First-principles data

## Sr<sub>3</sub>SbBO<sub>3</sub> (space group P6<sub>3</sub>/mmc)
r2SCAN+rVV10 results
ρ<sub>calc</sub>: 4.41 g/cm^3
E<sub>compound</sub> − E<sub>competing</sub> phases: -52 meV/atom
energy of cohesion: 5.55 eV per atom

## niobium monoarsenide (space group I4<sub>1</sub>md), (114) surface
DFT-PBEsol results
surface energy γ: 2.3 J/m^2

## ordered Ba<sub>0.25</sub>Sr<sub>0.75</sub>TiO<sub>3</sub> (space group R3m)
DFT-HSE06 results
computed energy band gap: 3.5 eV
experiment: Ba0.25Sr0.75TiO3 (alloy, Pm-3m): band gap = 3.4 eV (film, UV-vis spectrophotometry)

## Ho<sub>8</sub>Cu<sub>8</sub>AuPb<sub>7</sub> (space group Fmm2)
DFT-r2SCAN results
cell volume per atom: 22 Å³ per atom

## Cu<sub>2</sub>CdSiTeSe<sub>3</sub> (space group Cm)
DFT-r2SCAN results
ρ<sub>calc</sub>: 5.53 g/cm^3
E<sub>compound</sub> − E<sub>competing</sub> phases: 21 meV/atom
energy of cohesion: 3.32 eV per atom

## NaYSe<sub>2</sub> (space group R-3m)
DFT-HSE06 results
computed energy band gap: 2.7 eV

## KZnScTe<sub>3</sub> (space group Cmcm), (010) surface
r2SCAN+rVV10 results
surface energy γ: 0.3 J/m^2

## ordered AgGaTe<sub>0.5</sub>S<sub>1.5</sub> (space group C2)
r2SCAN+rVV10 results
modulus of rigidity (G): 15 GPa
Young's modulus of elasticity: 42 GPa

## YZrN<sub>2</sub> (space group R-3m), Os in dilute solid solution
DFT-r2SCAN results
ΔH<sub>sol</sub>(Os): 3.20 eV
E<sub>sol</sub>(Os) at the solubility limit: 3.20 eV
misfit volume of Os: -5.4 Å3

## B2 thorium monotelluride, (110) surface
r2SCAN+rVV10 results
WF: 2.6 eV

## Y<sub>3</sub>Ir<sub>2</sub>In<sub>3</sub> (space group P-62m)
DFT-r2SCAN results
E<sub>f</sub>: -0.7 eV per atom

## Hf3SnO8 (space group P2)
DFT-HSE06 results
E<sub>f</sub>: -3.1 eV per atom

## OsSe2 (space group Pa-3)
DFT-r2SCAN results
computed energy band gap: 0.0 eV

## Ti<sub>2</sub>TaO<sub>6</sub> (space group C2/m)
r2SCAN+U results
E<sub>f</sub>: -3.2 eV per atom

## SrMg<sub>2</sub>O<sub>3</sub> (space group Immm)
PBE0 results
computed energy band gap: 5.7 eV

## KSnAs (space group P63mc), (10-11) surface
DFT-r2SCAN results
remark: may be polar
surface energy γ: 0.5 J/m^2